Computed values

formula & symmetry & case & functional & remark & result & measured \\
\hline
ScFeSi & Pnma, orthorhombic & non-spin-polarized & r2SCAN & - & density 4.93 g/cm³; cohesive energy 4.97 eV/atom; states at Fermi level 1.126 per eV per atom & - \\
Bi7Ta3O18 & C2/m, monoclinic & bismuth-site lead (Pb_Bi) & r2SCAN, against HSE06's band edges & - & defect's donor level, below the conduction-band bottom 2.54 eV; defect's deepest level, from the nearer band edge 1.00 eV; dopant acceptor level above the valence-band top 1.00 eV & - \\
In2HfS3 & P21/m, monoclinic & (100) surface plane & r2SCAN & - & surface energy 0.1 J/m² & - \\
K2MnSe2 & Ibam, orthorhombic & - & r2SCAN & - & volume 30 Å³ per atom & volume = 30.44 Å³/atom (diffraction) \\
CaZn12 & I4/mmm, tetragonal & - & r2SCAN & - & volume 15 Å³ per atom & - \\
LiSr2O2Cl & R-3m, rhombohedral & - & HSE06 & - & calculated band gap 4.5 eV & - \\
Cu2ZnSiTe2Se2 & C2, monoclinic & (111) surface plane & HSE06, as a correction to r2SCAN+rVV10 & from the mean of two faces 0.5 eV apart & ionisation energy by HSE06 5.94 eV; electron affinity by HSE06 4.38 eV & - \\
Ta2Nb3C4 & C2/m & - & PBEsol & - & bulk modulus 269 GPa & - \\
Ag2HgSiSe3S & Cm, monoclinic & - & r2SCAN & - & magnetic moment 0.0 μB per atom & - \\
GeAs4Te7 & P-3m1, trigonal & (10-12) surface plane & r2SCAN & may be polar & surface energy 0.2 J/m² & - \\
Bi12SnO20 & I23, cubic & - & r2SCAN & - & shear modulus 34 GPa; Young's modulus 85 GPa & - \\
Y2Si3O3N4 & P21, monoclinic & - & a fit to the RPA's screening (on r2SCAN's bands) & - & inverse range of the screening 1.42 Å⁻¹ & - \\
GdBiSe3 & Pnma & - & r2SCAN+rVV10 & - & density-of-states mass of the electrons 2.48 mₑ; density-of-states mass of the holes 1.49 mₑ; electrons' least distance to the next band, among the states near their edge 0.00 eV; electron mass in the lightest direction 1.04 mₑ; electron mass in the heaviest direction 1.51 mₑ; distance from the electrons' edge to the other spin's 0.00 eV & - \\
Na2Zn2O3 & P43212 & - & r2SCAN & - & shear modulus 33 GPa; Young's modulus 87 GPa & - \\
BaHfF6 & Cmme & - & r2SCAN & - & volume 15 Å³ per atom & - \\
CuAlSiSe4 & I-4 & - & HSE06 & - & volume 24 Å³ per atom & - \\
YSc2Te & Cmcm, orthorhombic & - & PBEsol & - & magnetic moment 0.0 μB per atom & - \\
Sc3VO6 & Ia-3, cubic & - & r2SCAN+U & - & magnetic moment 0.0 μB per atom & - \\
RbZnScTe3 & Cmcm, orthorhombic & neutral zinc vacancy (V_Zn), μ_Zn at the Zn-rich limit & r2SCAN+rVV10 & - & formation energy 2.1 eV & - \\
TiMo & Pm-3m & - & r2SCAN & - & density 7.62 g/cm³; cohesive energy 5.16 eV/atom; states at Fermi level 1.814 per eV per atom & - \\
Rh2In & Pnma, orthorhombic & - & r2SCAN & - & volume 16 Å³ per atom & - \\
TaMoB2 & Amm2, orthorhombic & - & r2SCAN & - & calculated band gap 0.0 eV & - \\
calcium pyroantimonate & Imma, orthorhombic & - & HSE06 & - & calculated band gap 3.8 eV & band gap = 3.6 eV (powder) \\
Zr2Ni3Ge4 & Cmce, orthorhombic & - & PBEsol & - & mean energy of a set of vacancies 1.04 eV & - \\
Ba3Mg4Ag4 & Immm & neutral Ba vacancy, Ba-rich & r2SCAN & - & formation energy 1.6 eV & - \\
MgTa2O4 & Pnnm, orthorhombic & - & HSE06 & - & calculated least direct gap 2.55 eV & - \\
Ti4MnRu3 & P4/mmm, tetragonal & (001) surface plane & r2SCAN & - & surface energy 2.0 J/m² & - \\
Sr2Cu9Al & Cmmm, orthorhombic & - & r2SCAN & - & formation energy -0.1 eV per atom & - \\
aluminium monosulfide & R3m, rhombohedral & - & the study of doping limits (r2SCAN+rVV10, against HSE06's band edges) & - & n-type doping limit below the conduction-band bottom -0.86 eV; p-type doping limit above the valence-band top 0.07 eV; higher doping limit 0.07 eV & - \\
ZnSO4 & I-4 & - & HSE06 & - & volume 16 Å³ per atom & ZnSO4 (Pnma): volume = 11.55 Å³/atom (diffraction) \\
Sc5GeTe5 & C2/m & (001) surface & r2SCAN+rVV10 & - & surface energy 0.7 J/m² & - \\
TcAs4 & P-1, triclinic & - & r2SCAN & - & density 6.80 g/cm³; energy above competing phases -18 meV/atom; cohesive energy 3.74 eV/atom & - \\